First-principles data

crystal; space group; system; method; remark; result; experiment
TiAu3; No. 139; -; DFT (PBE); -; computed band gap 0.00 eV; -
Bi8O8Te3Se; No. 12; -; r2SCAN+D4; -; formation energy -1.02 eV per atom; -
HfZrO4; P21/m; (010) surface, 3.6 Å film; DFT (PBEsol); -; ionization energy 6.14 eV; -
AlGaNAs; Pmm2; -; WC; doubtful; density of states within about 0.4 eV of the Fermi level 0.149 states/eV per atom; -
Ga5P2As2Sb; No. 119; -; DFT (PBEsol); -; formation energy -0.27 eV per atom; -
Cs5ClBr4; No. 87; (100) facet, film 22.6 angstroms in thickness; DFT (PBE); doubtful: it includes the strain energy of another functional's geometry; surface energy 0.14 J/m²; -
Zn3Al2SnO8; Cm; Ga substituting for Al (site 2 of 2), 1 in 4; DFT (PBEsol); -; substitution energy 2.76 eV; -
In2VPO8; No. 38; -; MS2; -; computed band gap 3.21 eV; -
GaBAl2As2Sb2; Cm; (010) surface, 6.0 Å film; DFT (PBEsol); -; "mean distance to the nearest neighbour 2.317 Å; distance between the film's outermost nuclei 4.914 Å; shortest distance between two atoms 2.026 Å"; -
Li2GaPTe; No. 123; -; PW91; doubtful; density of states within about 0.4 eV of the Fermi level 0.197 states/eV per atom; -
tetragonal SrHfO3; No. 140; (100) facet, film 8.6 angstroms in thickness; HSE06@PBE; -; computed band gap 5.27 eV; bulk SrHfO3 (cubic perovskite, Pm-3m): band gap 6.1 eV
HfSiC2; R3m; (11-20) surface, 9.8 Å film; DFT (PBE); -; computed band gap 0.83 eV; -
rutile HfO2; No. 136; -; DFT (PBEsol); -; formation energy -3.61 eV per atom; HfO2 (P21/c): formation enthalpy -3.955 eV/atom (298 K, Barin thermochemical tables)
orthorhombic TiNiSi; -; (100) facet, film 12.2 angstroms in thickness; DFT-LDA; -; computed band gap 0.00 eV; -
L11 NiCu; -; -; DFT (PBEsol); -; volume 10.8 Å³ per atom; -
CdZnS2; No. 160; -; GLLB-SC; -; computed smallest direct gap 2.577 eV; -
Sb2SSeTe; No. 11; 2D slab, 1 monolayer; PBE+D3; -; computed band gap 0.72 eV; -
double perovskite Sr2NiWO6; No. 87; Cl_O (6-fold site), 1-in-18 replacement; DFT (PBE); doubtful: it includes the strain energy of another functional's geometry; substitution energy 3.06 eV; -
NaReO4; No. 88; -; DFT (PBEsol); doubtful: the run may have ended in a false, metastable or unconverged electronic or spin state; static dielectric constant 8.2; -
YGaScInN4; No. 25; -; SevenNet-0 (machine-learned potential); -; formation energy -0.84 eV per atom; -
YSc4In2N7; No. 8; -; DFT (PBEsol); -; "computed widest gap near the Fermi level 0.784 eV; computed gap between filled and empty levels 0.784 eV"; -
Li3InGa; R3m; (11-20) surface, 9.0 Å film; DFT (PBE); -; density of states within about 0.2 eV of the Fermi level 0.302 states/eV per atom; -
MgCdCl4; -; neutral Vac_Cd in a sheet, 24-site supercell, all Δμ = 0 relative to the elemental phases; vdW-DF2; doubtful: it includes the strain energy of another functional's geometry; formation energy 5.27 eV; -
SnPbSSe; No. 156; (11-20) facet, film 8.1 angstroms in thickness; DFT (PBEsol); doubtful: the cells may differ in a second way, such as a distortion that only some of them made, so their differences needn't come from the stated change; ionization energy 4.49 eV; -